A sheet of alpha-PbO (P4/nmm, no. 129) (2 layers) was studied in LAK, where its calculated Eg^dir equals 2.542 eV. Experimentally, bulk PbO (P4/nmm) has a smallest direct gap of 2.84 eV (300 K, optical absorption).
Within PBEsol, the (11-20) surface of In4AlP5 (R3m) (4.1 Å film) is found to have a calculated Eg^dir of 1.991 eV. Experiment gives Al0.2In0.8P (P63mc) a band gap of 1.8 eV (nanostructure, 300 K, broad cathodoluminescence peak assigned to the shell).
Within HSE06@PBE, ordered W0.5Mo0.5STe (Cm, no. 8) is found to have a calculated Eg^dir of 1.371 eV.
ordered PbS0.8Se0.2 (R-3m, no. 166) was studied in PBEsol, where its calculated Eg^dir equals 0.185 eV.
Within r2SCAN, ZnTe(110) (17.2 Å film) is found to have a calculated Eg^dir of 2.187 eV. When bulk ZnTe (cubic, F-43m) is measured, the band gap is 2.25 eV (300 K).
Within PBEsol+D3(BJ), a sheet of BiSbSTe2 (R3m) (3 layers) (remark: doubtful: the gap is so narrow that the bands may be crossed or inverted) is found to have a calculated Eg^dir of 0.063 eV.
In6Se5S (Cm) was studied in r²SCAN+D3(BJ), where its calculated Eg^dir equals 0.886 eV.
Within PW91, t-HfO2 is found to have a calculated Eg^dir of 4.834 eV. In the lab, HfO2 (monoclinic, P21/c) shows a smallest direct gap of 5.61 eV (powder, 300 K, diffuse reflectance).
The (100) surface of SiGe (I-4m2) (3.9 Å film, hydrogen-capped) was studied in PBE0@PBE, where its calculated Eg^dir equals 3.461 eV.
Within PBE, ZrGeO4(100) (Cmmm, no. 65) (13.1 Å film) is found to have a calculated Eg^dir of 1.225 eV.
A sheet of BiSbS3 (P21/m) (2 layers) was studied in LDA, where its calculated Eg^dir equals 0.577 eV.
Within PBE, ordered Hf0.5Zr0.5O2(100) (Pmmn, no. 59) (5.4 Å film) is found to have a calculated Eg^dir of 2.607 eV.